Simulation summary

Within DFT (PBEsol), CdHgTe₂ (space group No. 156) (under biaxial strain of -1% in the (0001) plane) is found to have a volume of 34 Å³ per atom. Within DFT (PBE), CdZnNb₂S₇ (space group No. 5) is found to have a volume of 25 Å³ per atom. Ti₄C₃N (space group No. 221) (+3% uniaxial deformation along [001]) was studied in DFT-LDA, where its volume equals 10 Å³ per atom. Ni₄ZnO₅ (space group No. 71) was studied in rigid-ion Morse (force field), where its volume equals 9 Å³ per atom. brucite-type CdH₂O₂ was studied in rev-vdW-DF2, where its volume equals 10 Å³ per atom. Experimentally, CdH2O2 (Cm) has a volume of 9.85 Å³/atom (diffraction). Eu₄HfAl₁₅ (space group No. 166) was studied in PBE+U, where its volume equals 20 Å³ per atom. rutile VO₂ (space group No. 136) was studied in DFT (PBEsol), where its volume equals 10 Å³ per atom. Measurements on VO2 (P42/mnm) find a volume of 9.77 Å³/atom (diffraction). Within DFT (PBE), NaCuHg (space group No. 187) is found to have a volume of 22 Å³ per atom. VN (space group No. 216) was studied in DFT (PBE), where its volume equals 11 Å³ per atom. When VN (Fm-3m) is measured, the volume is 8.82 Å³/atom (293 K, diffraction). MgLiN (space group No. 216) was studied in LAK, where its volume equals 10 Å³ per atom. Within MACE-MPA-0 (machine-learned potential), orthorhombic PdSi is found to have a volume of 15 Å³ per atom. Experiment gives it a volume of 14.51 Å³/atom (diffraction). WMoSe₄ (space group No. 59) (-4.5% uniaxial deformation along [001]) was studied in GFN1-xTB (tight binding), where its volume equals 19 Å³ per atom. Ba₂Si₃Ge (space group No. 44) (-1.5% uniaxial deformation along [010]) was studied in PET-OMat-S (machine-learned potential), where its volume equals 26 Å³ per atom. rock-salt TiN (+1% uniaxial deformation along [111]) was studied in DFT (PBEsol), where its volume equals 9 Å³ per atom. When unstrained TiN (Fm-3m) is measured, the volume is 9.49 Å³/atom (diffraction). Within PET-OMat-S (machine-learned potential), NbSnBi (space group No. 9) is found to have a volume of 24 Å³ per atom. Within DFT (PBE), AlBP₂ (space group No. 156) is found to have a volume of 16 Å³ per atom. Within CHGNet 0.3.0 (machine-learned potential), cubic double perovskite Cs₂AgSbI₆ is found to have a volume of 45 Å³ per atom. pyrite-type MgTe₂ (under biaxial strain of -0.75% in the (111) plane) was studied in DFT-LDA, where its volume equals 28 Å³ per atom. Measurements on unstrained MgTe2 (Pa-3) find a volume of 28.89 Å³/atom (diffraction). CoNi3Si8 (space group Pmmm) was studied in DFT (PBEsol), where its volume equals 13 Å³ per atom. Within DFT (PBEsol), MnNiAl₂ (space group No. 123) is found to have a volume of 12 Å³ per atom. Within PBE+D3(BJ), Zn3In2S6 (space group P3m1) is found to have a volume of 21 Å³ per atom. Experiment gives it a volume of 22.29 Å³/atom (diffraction). Sc₃AlN₄ (space group No. 139) (under biaxial strain of -0.5% in the (001) plane) was studied in r2SCAN meta-GGA, where its volume equals 11 Å³ per atom. GaSbO₄ (space group No. 152) was studied in DFT (PBE), where its volume equals 16 Å³ per atom. HfTi5N6 (space group P-1) (-1.2% biaxial strain in the (100) plane) was studied in DFT (PBE) (remark: doubtful: it relaxed to a cell whose proportions differ from the given one's by over 8%), where its volume equals 10 Å³ per atom.